Computed values

Within N12, the In5N2AsSb2 (010) surface (Cm) (4.0 Å film) is found to have a calculated electronic band gap of 1.44 eV.
Within mTASK, SiO2 (Cc) is found to have a calculated largest gap near EF of 9.300 eV and a calculated E_LUMO − E_HOMO of 9.300 eV. In the lab, SiO2 (P3221) shows an optical gap of 8.5 eV (the onset of absorption, not the exciton's peak, at 80 K, by optical absorption, on a single crystal).
CuGaAl (P4/nmm) was studied in AM05 (remark: doubtful: it includes the strain energy of another functional's geometry), where its ΔHf equals -0.08 eV atom⁻¹.
the Nb3AsP2 (100) surface (Fdd2) (5.9 Å film) was studied in PET-OMat-S (machine-learned potential), where its surface energy equals 1.98 J/m2.
the ScHf4N4 (001) surface (I4/m) (9.0 Å film) was studied in BLYP, where its electron work function equals 1.84 eV.
Within BLYP, LaInOSe2 (P4/nmm) is found to have a calculated electronic band gap of 1.00 eV.
the CoB (110) surface (Pnma) (3.9 Å film) was studied in PET-OMat-S (machine-learned potential), where its surface energy equals 2.51 J/m2.
Within optPBE-vdW, Y substituting for La in La2Ru2CGe2 (C2/m) (1 in 8) is found to have a density of states within about 0.4 eV of the Fermi energy of 0.522 states/eV per atom.
the Mg4La2IrRh (010) surface (Amm2) (10.4 Å film) was studied in HSE06, where its calculated electronic band gap equals 0.00 eV.
A V_Ge⁰ center in In2SnGeTe4 (P2/m) (32-atom cell, from the pure elements) was studied in PET-OMat-S (machine-learned potential), where its E_form equals 0.34 eV.
Tl substituting for Cd in CdIn2O4 (I41/amd) (1 in 4) was studied in vdW-DF-cx (remark: doubtful: it includes the strain energy of another functional's geometry), where its substitutional energy equals 1.18 eV.
A Ga_Al center in TiRhCuAl (F-43m) (1 in 8) was studied in SevenNet-0 (machine-learned potential), where its substitutional energy equals 0.40 eV.
the HfSn2SiO8 (001) surface (Immm) (10.0 Å film) was studied in HSE03, where its electron affinity (EA) equals 4.82 eV.
Within HSE06, a slab model of the (001) surface of Ru2Co3 (about 13 Å thick ({110} on the underlying cubic axes)) (remark: doubtful) is found to have an electron work function of 4.10 eV.
Rh2Pt3 (I4/mmm) was studied in vdW-DF2, where its density of states within about 0.2 eV of the Fermi energy equals 1.819 states/eV per atom.
Within PBEsol, a slab model of the (110) surface of Sr2Cu (about 8 Å thick, with Pd for the outermost Cu) is found to have an average nearest-neighbor distance ⟨dNN⟩ of 3.128 Å, a vertical distance between the top and bottom atoms of 5.515 Å and a distance from a substituted site to the nearest host atom in the film of 2.987 Å.